hybrid DFT (HSE06) run on triclinic CaGe2O5 [P-1] finished: computed bandgap energy = 4.6 eV
DFT (r2SCAN) run on orthorhombic NaNi3O5 [Pnma] finished: density = 5.22 g/cc, energy above the lowest-energy combination of other phases = 38 meV per atom, cohesive energy (E_coh) = 4.46 eV atom⁻¹
DFT (r2SCAN) run on monoclinic Sc2FeSi2 [C2/m] finished: B0 = 110 GPa
r²SCAN+U run on monoclinic AgCoF5 [C2/c] finished: computed bandgap energy = 1.0 eV
DFT (PBEsol) run on tetragonal MgCoGe [P4/nmm] finished: heat of formation = -0.3 eV atom⁻¹
DFT (r2SCAN) run on cubic Sc4FeAl3 [Im-3m] finished: density = 3.52 g/cc, energy above the lowest-energy combination of other phases = 49 meV per atom, cohesive energy (E_coh) = 4.29 eV atom⁻¹, density of states at the Fermi level = 0.46 per eV per atom
DFT (r2SCAN) run on (10-14)-oriented O3-NaScO2 surface finished: ionisation energy = 5.0 eV
r²SCAN+U+rVV10 run on triclinic Fe7Sb10O18Br8 [P-1] finished: V/N = 19 A^3/atom [experimental value: volume = 18.91 Å³/atom (293 K, diffraction)]
r²SCAN+rVV10 run on NaAlSiO4 [Pca21] finished: net magnetic moment μ = 0.0 μ_B/atom
r²SCAN+U run on NiGeO2 [P21] finished: shear elastic modulus = 29 GPa, Young's modulus = 58 GPa
DFT (r2SCAN) run on orthorhombic NaCuS2 [Cccm] finished: B0 = 47 GPa
AFQMC on cohesion (against r²SCAN) run on cubic cesium lead bromide [Pm-3m] finished: auxiliary-field quantum Monte Carlo correction to the cohesive energy = 0.15 eV atom⁻¹